First-principles data

Q: What does LDA give for RhCuF6 (Cm) (remark: doubtful: it includes the strain energy of another functional's geometry)?
A: The configurational energy relative to the ordered C2/m structure containing 100% unlike pairs is 22.58 meV atom⁻¹.

Task: estimate the r²SCAN result for CoPt$_2$Pd$_5$ (I4/mmm) (remark: doubtful).
Answer: density of states within about 0.2 eV of the Fermi energy 1.191 states/eV per atom and electron spin polarization in an energy window around E$_F$ -36.19 %

Q: What does PBEsol give for Pt$_2$Al (Pnma) ((100) biaxial strain, ε = +1.5%)?
A: The average volume per atom is 15 A^3/atom.

Q: What does HSE06+D3(BJ) give for ditellurium iodide (C2/m)?
A: The calculated lowest direct band-gap energy E$_{dir}$ is 1.183 eV and the hole effective mass m$_h$* harmonically averaged over directions is 0.322 m_0.

Task: estimate the PET-OMat-S (machine-learned potential) result for Pt3Sn (Fm-3m).
Answer: formation energy from the elements -0.2 eV per atom
Experiment gives Pt3Sn (Pm-3m) a formation enthalpy of -200 kJ/mol (give or take 0.022, at 298 K, by direct calorimetry).

Q: What does PET-OMat-S (machine-learned potential) give for Pd₂Si₂U (I4/mmm, no. 139)?
A: The arithmetic mean of the Voigt and Reuss shear moduli is 60.42 GPa, the Hill Young's modulus E$_H$ is 157.9 GPa, the Poisson's ratio (Hill) is 0.307, the v$_L$ (polycrystal) is 4.674 km s⁻¹, the transverse sound velocity v$_t$ of the polycrystalline aggregate is 2.467 km s⁻¹ and the θ$_D$ from the mean sound velocity is 319.6 K.

Task: estimate the r²SCAN result for Ta6NbWC4N4 (Fmm2).
Answer: maximum distance from W to its first-shell neighbors 2.233 angstrom

Q: What does r²SCAN give for Ag$_7$Ni$_2$Sn$_3$ (P3m1)?
A: The magnetization M is 0.0 μB/atom.

Task: estimate the r²SCAN result for Cr$_2$Ir (Cmcm) ((001) biaxial strain, ε = -3%).
Answer: calculated band gap 0.0 eV

Q: What does SevenNet-l3i5 (machine-learned potential) give for TiCo6Al5 (Cmmm)?
A: The formation energy from the elements is -0.6 eV per atom.

Task: estimate the CHGNet 0.3.0 (machine-learned potential) result for calcium squarate (I4$_1$/amd) (under uniaxial strain of -1.6% in the [100] direction).
Answer: strain-induced change in total energy 0.892 meV atom⁻¹ and tension-positive uniaxial stress -1.376 GPa

Q: What does r2SCAN+rVV10 give for TaV$_2$Si$_6$ (C222)?
A: The density of states within about 0.2 eV of the Fermi energy is 0.443 states/eV per atom.

Q: What does HSE06 give for Hf$_2$Mg$_2$C (R-3m)?
A: The average volume per atom is 20 A^3/atom.

Task: estimate the MS1 result for TiNi$_2$Ga (P4/mmm) ((001) biaxial strain, ε = +0.8%).
Answer: density of states within about 0.2 eV of the Fermi energy 0.727 states/eV per atom, average electron speed at the Fermi level 2.953 10⁵ m/s, strain-induced change in total energy 0.955 meV atom⁻¹ and mean biaxial stress (tension positive) 1.569 GPa

Task: estimate the revPBE0 result for Ga$_2$AlN$_2$P (Imm2).
Answer: calculated lowest direct band-gap energy E$_{dir}$ 2.000 eV

Q: What does r²SCAN give for Ca2WInO6 (Fm-3m) (at 4 GPa)?
A: The unit-cell parameter a is 8.008 angstrom, the theoretical density is 6.142 g/cm³, the average nearest-neighbour interatomic distance is 2.127 angstrom, the shortest O–X distance (X in the first shell) is 1.933 angstrom, the maximum distance from O to its first-shell neighbors is 2.071 angstrom and the volume change is -2.178 %.

Q: What does MACE-MPA-0 (machine-learned potential) give for Rb$_5$AgO$_2$Se (P4/mmm)?
A: The C$_{44}$ is 5.79 GPa, the Poisson's ratio (Hill) is 0.302, the v$_L$ (polycrystal) is 3.057 km s⁻¹, the transverse sound velocity v$_t$ of the polycrystalline aggregate is 1.629 km s⁻¹ and the θ$_D$ from the mean sound velocity is 168.7 K.

Q: What does rev-vdW-DF2+SOC give for europium oxybromide (P4/nmm) (under uniaxial strain of +0.8% in the [001] direction)?
A: The density of states within about 0.2 eV of the Fermi energy is 1.753 states/eV per atom, the largest atomic spin magnetic moment is 6.034 Bohr magnetons and the largest absolute orbital contribution to an atom's magnetic moment is 1.116 Bohr magnetons.

Task: estimate the rev-vdW-DF2 result for Hf$_5$SSe$_4$Te$_5$ (P3m1).
Answer: average volume per atom 27 A^3/atom

Q: What does PBEsol give for Sr$_2$CoAl (R3m) (lattice fixed to that of Sr$_2$PdAl)?
A: The density of states within about 0.2 eV of the Fermi energy is 0.951 states/eV per atom, the average electron speed at the Fermi level is 3.049 10⁵ m/s, the arithmetic mean of the Voigt and Reuss shear moduli is 7.43 GPa, the Hill Young's modulus E$_H$ is 19.26 GPa, the C$_{11}$ is 38.09 GPa and the C$_{12}$ is 20.62 GPa.

Task: estimate the HSE06 result for CsTaH$_6$ (R-3).
Answer: calculated lowest direct band-gap energy E$_{dir}$ 2.384 eV

Q: What does mTASK give for C3H12AlN (R3m)?
A: The electron effective mass m* is 1.17 m_0.

Task: estimate the HSE06 result for Sr$_2$Mn$_4$Si$_3$Ge (Amm2) (8 GPa).
Answer: calculated band gap 0.0 eV

Task: estimate the AM05 result for CsGeO6Br (P312).
Answer: formation energy from the elements -0.6 eV per atom